| Crystal | Symmetry | System | Method | Remark | Result | measured |
|---|---|---|---|---|---|---|
| La2NiCdO6 | R-3 | - | PBEsol | - | formation energy per atom -2.2 eV/atom | - |
| RhScSn | Pnma, orthorhombic | - | PBEsol | - | average volume per atom 19 Å³ per atom | - |
| As₂Cu₂Er | P3̄m1, trigonal | - | MACE-MPA-0 (machine-learned potential) | - | formation energy per atom -0.6 eV/atom | - |
| Al₇As₂Sb₅ | R3m, rhombohedral | +1% biaxial strain in the (0001) plane | PBEsol | - | average volume per atom 28 Å³ per atom | - |
| Mo₃Nb₄Ni₂ | P3̄m1, trigonal | -2.25% uniaxial strain along [1-100] | HSE06 | - | calculated VBM–CBM gap 0.0 eV | - |
| Sr5CaHg4 | P4/mmm | - | PBEsol | - | average volume per atom 33 Å³ per atom | - |
| Ba₃Bi₄Sc₂ | C2/m, monoclinic | -0.75% biaxial strain in the (100) plane | r²SCAN | - | cell parameter a 15.85 Å; cell length b 4.916 Å; unit-cell edge length c 10.72 Å; ρ 6.272 g/cc; average nearest-neighbor distance 3.073 Å; shortest Sc–X distance (X in the first shell) 2.795 Å | - |
| RuCuF6 | P-31c | - | SevenNet-0 (machine-learned potential) | without LO-TO splitting | highest Γ-point phonon frequency 541 cm⁻¹ | - |
| Bi₂Se₃Sn₃Te₃ | C2/m, monoclinic | +2% biaxial strain in the (010) plane | r²SCAN | - | average volume per atom 32 Å³ per atom | - |
| AlGa₂Te₄ | Aem2, orthorhombic | - | WC | doubtful: it includes the strain energy of another functional's geometry | formation energy per atom -0.2 eV/atom | - |
| C10F8 | P21/c | - | r2SCAN+D3(BJ) | - | calculated min. direct gap 3.249 eV | - |
| AuCu₂In | P4/mmm, tetragonal | - | r²SCAN | - | formation energy per atom -0.1 eV/atom | - |
| LiTiCoSn | F-43m | - | HSE06 | - | formation energy per atom -0.3 eV/atom | - |
| Pb₃SSeSnTe₂ | Fmm2, orthorhombic | - | HSE06 | - | average volume per atom 31 Å³ per atom | - |
| N₂O₈SrTi | C2/c, monoclinic | -3.6% biaxial strain in the (100) plane, other dimensions held | r²SCAN | - | average nearest-neighbor distance 1.487 Å; shortest Sr–X distance (X in the first shell) 2.449 Å; maximum first-shell bond length around strontium 2.683 Å | - |
| Al₄Co₅NiTi₂ | I4/mmm, tetragonal | +1.5% uniaxial strain along [001] | PBEsol | - | density of states within about 0.4 eV of the Fermi energy 0.700 states/eV per atom; E_strained − E_unstrained 1.459 meV per atom; uniaxial stress (tension positive) 1.825 GPa | - |
| barium chromate(V) (Ba₃Cr₂O₈) | R3̄m, rhombohedral | - | MS-PBEl | doubtful: the cell's symmetry or starting geometry may have kept it from a lower structure | calculated VBM–CBM gap 0.0 eV | - |
| SSeU | Pnma, orthorhombic | - | PBEsol | - | maximum first-shell bond length around selenium 3.570 Å | - |
| Ge₄SSe₃ | Pm, monoclinic | +2% uniaxial strain along [010], other dimensions held | GW (G₀W₀@PBE) | - | calculated VBM–CBM gap 1.5 eV | GeS0.25Se0.75 (alloy, Pnma): band gap 1.27 eV (nanostructure, diffuse reflectance) |
| AlCsF₆Hg | P312, trigonal | - | r²SCAN | - | calculated VBM–CBM gap 3.8 eV | - |
| Hf₈PdRu₃ | P4/mmm, tetragonal | - | r²SCAN | - | density of states within about 0.4 eV of the Fermi energy 0.855 states/eV per atom; GH 73.61 GPa; aggregate Young's modulus Y (VRH) 190.2 GPa; elastic tensor component C11 282.1 GPa; elastic tensor component C13 110.8 GPa; elastic tensor component C33 207.5 GPa | - |
| Ta3ReS6Se2 | Imm2 | +1.5% biaxial strain in the (010) plane | HSE06+D3(BJ) | - | density of states within about 0.4 eV of the Fermi energy 0.290 states/eV per atom | - |
| AgBiP₂Se₆ | - | 2D sheet | LDA | - | reciprocal of the direction-averaged inverse hole effective mass 0.867 m₀ | - |
| MnNa₂O₄Rb | I4̄, tetragonal | - | DD-r2SCANH | - | highest spin magnetic moment among all atomic sites 1.948 Bohr magnetons | - |